{"formula": "Cs2MnCl4 (cesium tetrachloromanganate(II))", "sg": "I4/mmm, tetragonal", "xc": "r2SCAN+U+rVV10", "calculated E_gap [eV]": 4.7}
{"formula": "Li2Pd2Ge", "sg": "R-3m", "xc": "r2SCAN meta-GGA", "√⟨v_F²⟩ [10⁵ m/s]": 8.71, "plasma frequency along the a axis [eV]": 6.95, "plasma frequency along the b axis [eV]": 6.95, "c-axis plasma frequency [eV]": 5.22}
{"formula": "La5AlSi2O13", "sg": "Pm, monoclinic", "xc": "r2SCAN meta-GGA", "V/N [Å³/atom]": 14}
{"formula": "BiPO4 (bismuth phosphate)", "sg": "P21/m, monoclinic", "observed": "volume = 13.44 Å³/atom (diffraction)", "xc": "r2SCAN+rVV10", "V/N [Å³/atom]": 13}
{"formula": "cubic spinel zinc gallate", "case": "temperature: 300, grain: 20, mass of: Ga, mass: 27.0", "xc": "Boltzmann equation in r2SCAN, with Ga's mass set to 27", "direction-averaged κ_L (20 nm grains, 300 K, r²SCAN phonon BTE, one element's mass changed) [W/mK]": 7.47}
{"formula": "MgHgSi2P4", "sg": "I-4, tetragonal", "xc": "r2SCAN meta-GGA", "remark": "without LO-TO splitting", "highest Γ-point phonon frequency [cm^-1]": 479}
{"formula": "LaNi3Rh2", "sg": "Cmmm, orthorhombic", "xc": "r2SCAN meta-GGA", "shear modulus μ [GPa]": 68, "E-modulus [GPa]": 180}
{"formula": "Ga3O3N", "sg": "R-3m, rhombohedral", "xc": "HSE06 hybrid DFT", "calculated E_gap [eV]": 3.4}
{"formula": "CdGe2O5", "sg": "P-1, triclinic", "xc": "r2SCAN+rVV10", "lattice thermal conductivity along the a axis at 300 K from the Boltzmann transport equation with r2SCAN [W/mK]": 4.21, "κ_L along b at 300 K (r2SCAN, phonon BTE) [W/mK]": 4.02, "κ_L along c at 300 K (r2SCAN-BTE) [W/mK]": 4.40, "r2SCAN BTE mean free path Λ_50 at 50% thermal conductivity accumulation at 300 K [nm]": 19.6, "Tr(κ_L)/3 of the isotopically pure material at 300 K (BTE, r2SCAN functional) [W/mK]": 4.41, "4ph scattering rate Γ_4ph normalised by the total rate for heat-carrying modes at 300 K (BTE with r2SCAN force constants) [%]": 11.0}
{"formula": "ordered Hg0.2Zn0.8S", "sg": "R3m, rhombohedral", "xc": "r2SCAN+rVV10", "lattice contribution to the thermal conductivity at 300 K, maximized over direction (Boltzmann equation, r2SCAN functional) [W/mK]": 3.97}
{"formula": "CaMg2P2(10-11) surface", "sg": "P-3m1, trigonal", "xc": "r2SCAN meta-GGA", "surface energy γ [J m⁻²]": 0.7}
{"formula": "olivine-type Ca2GeS4(010) surface", "xc": "r2SCAN+rVV10", "surface energy γ [J m⁻²]": 0.8}
{"formula": "ZnSiAsP", "sg": "Cc, monoclinic", "xc": "a fit to the RPA's screening (on r2SCAN's bands)", "screening parameter μ [Å⁻¹]": 1.24}
{"formula": "SrLa2WO7", "sg": "P21/c, monoclinic", "xc": "r2SCAN meta-GGA", "shear modulus μ [GPa]": 53, "E-modulus [GPa]": 137}
{"formula": "La3GeN", "sg": "Pm-3m, cubic", "xc": "r2SCAN, from the optical spectrum", "plasma frequency of the conduction electrons [eV]": 4.40}
{"formula": "Zr4Zn2O", "sg": "C2/m, monoclinic", "xc": "r2SCAN meta-GGA", "bulk resistivity at room temperature [μΩ cm]": 84}
{"formula": "Pb2ZrS4(010) surface", "sg": "Pbam, orthorhombic", "xc": "r2SCAN meta-GGA", "ionization potential [eV]": 5.3}
{"formula": "VTe (vanadium monotelluride)", "sg": "P4/nmm, tetragonal", "xc": "r2SCAN+rVV10", "formation energy [eV atom⁻¹]": -0.3}
{"formula": "In2TiO5", "sg": "Pnma", "xc": "r2SCANh", "static dielectric constant ε_0": 22}
{"formula": "Ba2PdSn3", "sg": "Fmmm, orthorhombic", "xc": "r2SCAN meta-GGA", "V/N [Å³/atom]": 33}
{"formula": "Mg3OsO6", "sg": "R-3", "case": "(21-34) surface", "xc": "r2SCAN meta-GGA", "surface energy γ [J m⁻²]": 1.2}
{"formula": "SrGa4O7", "sg": "C2/c, monoclinic", "case": "start: r²SCAN", "xc": "GW (G0W0 from r2SCAN)", "calculated E_gap [eV]": 5.3}
{"formula": "ErFeAl", "sg": "Amm2, orthorhombic", "xc": "r2SCAN meta-GGA", "K_0 [GPa]": 88}
{"formula": "cubic perovskite BaNbO3(211) surface", "sg": "Pm-3m, cubic", "xc": "r2SCAN+rVV10", "work function Φ [eV]": 2.6}
{"formula": "Ni3Be2Si", "sg": "P-3m1, trigonal", "xc": "r2SCAN+rVV10", "calculated E_gap [eV]": 0.0}
{"formula": "CsBiMo2O8", "sg": "P2/c", "case": "temperature: 600, bands: hse06, carriers: electrons, doping: 19", "xc": "phonons at Γ and the response to a field (r2SCAN)", "ħω_po [meV]": 27}
{"formula": "ScMo", "sg": "P4/nmm", "xc": "r2SCAN meta-GGA", "K_0 [GPa]": 100}
{"formula": "MgCd2Se3", "sg": "Imm2, orthorhombic", "xc": "r2SCAN+rVV10", "calculated E_gap [eV]": 1.7}
{"formula": "MgBe2N2(001) surface", "sg": "I4/mcm, tetragonal", "xc": "r2SCAN+rVV10", "ionization potential [eV]": 3.9}
{"formula": "CdZn2O3", "sg": "Cc, monoclinic", "xc": "derived from AMSET without the carriers' screening of phonons (r2SCAN's bands fitted to HSE06's, with spin-orbit coupling), and from the phonons' Boltzmann equation (r2SCAN+rVV10)", "maximum p-type thermoelectric figure of merit at 600 K (κ_L scaled from 300 K)": 0.159}
{"formula": "cubic gallium arsenide", "xc": "r2SCAN meta-GGA", "λ (r2SCAN, electron doping of 0.1 e/atom)": 0.68, "α²F-weighted log-average phonon energy from r2SCAN with 0.1 excess electrons per atom [meV]": 9.4, "r2SCAN-based critical temperature for superconductivity in anisotropic theory under n-type doping of 0.1 electrons per atom [K]": 3.1, "superconducting critical temperature T_c with 0.1 added electrons per atom in r2SCAN [K]": 3.0}
{"formula": "KCuTiSe3", "sg": "Cmcm, orthorhombic", "xc": "HSE06 hybrid DFT", "calculated minimum direct energy gap [eV]": 0.21}